Computed values

Cd2 Hg1 S1 Se2 (space group #156), (11-20) face, t_film = 8.5 Å by r²SCAN → calculated E_g^dir 1.483 eV
Li2 O3 Zr1 (space group #65), (100) face, t_film = 8.4 Å by r²SCAN → calculated E_g^dir 4.887 eV [expt.: bulk Li2 O3 Zr1 (C2/c): smallest direct gap = 5.5 eV (powder, UV-vis diffuse reflectance)]
Cl1 N1 Th1 (space group #129), (101) face, t_film = 10.5 Å by HSE → calculated E_g^dir 4.179 eV
Au1 Cd1 K1 S2 (space group #13), (010) face, t_film = 16.0 Å by r²SCAN+rVV10 → calculated E_g^dir 2.561 eV
Cs2NbSeCl5 (space group I4mm), (100) surface, 3.6 Å film by GGA-PBEsol → calculated E_g^dir 1.847 eV
Cu2ZnSiS3Te (space group Cm), (010) surface, 7.5 Å film by HSE → calculated E_g^dir 2.922 eV
laurionite-type HPbOI, (010) face, t_film = 6.3 Å by sX-LDA → calculated E_g^dir 3.378 eV
Cl6 Ge1 Rb1 Sc1 (space group #149), (11-20) face, t_film = 10.0 Å by HSE → calculated E_g^dir 4.450 eV
K1 N1 O2 (space group #14), (010) face, t_film = 4.8 Å by HSE → calculated E_g^dir 4.766 eV
scheelite-type ScVO4, (001) face, t_film = 7.9 Å by HSE → calculated E_g^dir 4.143 eV [expt.: bulk ScVO4 (I41/amd): optical gap = 3.49 eV (77 K, lowest band of the luminescence excitation spectrum)]
CsInBr3 (space group R-3), (10-10) surface, 7.0 Å film by HSE → calculated E_g^dir 2.073 eV
Sc2S2BrI (space group Pmm2), sheet, 1 layer by HSEsol → calculated E_g^dir 2.855 eV
Ce1 Se3 Yb1 (space group #63), (100) face, t_film = 8.0 Å by BEEF-vdW (remark: doubtful: the gap is so narrow that the bands may be crossed or inverted; 4f levels left out) → calculated E_g^dir 0.064 eV
Sr2HfTe4 (space group Pbam), (100) surface, 8.2 Å film by r²SCAN → calculated E_g^dir 1.340 eV
ordered CdS0.6Se0.4 (space group #44), (010) face, t_film = 10.5 Å by r²SCAN → calculated E_g^dir 1.827 eV
Y2AsSb (space group P63/mmc), (11-20) surface, 6.2 Å film by HSEsol → calculated E_g^dir 0.499 eV
CaF2 (space group Fm-3m), (311) surface, 11.5 Å film by HISS → calculated E_g^dir 8.547 eV [expt.: bulk CaF2 (Fm-3m): smallest direct gap = 12.1 eV (far-UV reflectance)]
Gd2S3-type Y2O3 (space group Pnma), (001) surface, 6.4 Å film by GGA-PBEsol → calculated E_g^dir 3.527 eV [expt.: bulk Y2O3 (Ia-3): band gap = 5.6 eV (approximate)]
ordered Sn0.25Ge0.75 (space group #5), (100) face, hydrogen-terminated film, 4.2 Å thick by HSE → calculated E_g^dir 2.594 eV
As1 Ga5 N1 P3 (space group #160), (11-20) face, t_film = 3.8 Å by HISS → calculated E_g^dir 3.243 eV
Y2Te3 (space group Fddd), (001) surface, 12.9 Å film by HSE → calculated E_g^dir 1.821 eV
Pd3 S8 V2 (space group #164), two-dimensional structure, thickness 1 layer by HSE06+D3 → calculated E_g^dir 2.793 eV
O3 Pt1 Sr1 (space group #148) by r²SCAN+rVV10 → calculated E_g^dir 1.775 eV
Cu2 O5 Y2 (space group #12), (010) face, t_film = 7.8 Å by r²SCAN+rVV10+SOC (remark: doubtful: the gap is so narrow that the bands may be crossed or inverted) → calculated E_g^dir 0.104 eV
Sr3As2 (space group P-3m1) by PBEsol+D3(BJ) → calculated E_g^dir 0.739 eV
Se1 Te1 Tl1 Y1 (space group #187), (11-20) face, t_film = 8.4 Å by HSEsol → calculated E_g^dir 2.172 eV
B1 La1 S3 (space group #11), (100) face, t_film = 20.1 Å by HSE → calculated E_g^dir 2.509 eV [expt.: bulk B1 La1 S3 (Pna21): band gap = 2.9 eV (powder, diffuse reflectance)]
Mg1 O3 Sn2 (space group #59), two-dimensional structure, thickness 1 layer by HSE06+D3 → calculated E_g^dir 3.493 eV
Br6 Ge1 Tl1 Y1, (11-20)-oriented film, with a thickness of about 14 Å, orientation given in the ordered crystal's own axes by HSE → calculated E_g^dir 4.077 eV
RbAgH2Br4 (space group I222), (010) surface, 12.1 Å film by HSE → calculated E_g^dir 4.413 eV
NaCl-type LiI by HSE → calculated E_g^dir 5.337 eV [expt.: band gap = 6.1 eV (rock salt, mostly low-temperature values)]
Ag4 Ca1 P2 (space group #136), (001) face, t_film = 4.1 Å by GGA-PBEsol → calculated E_g^dir 0.444 eV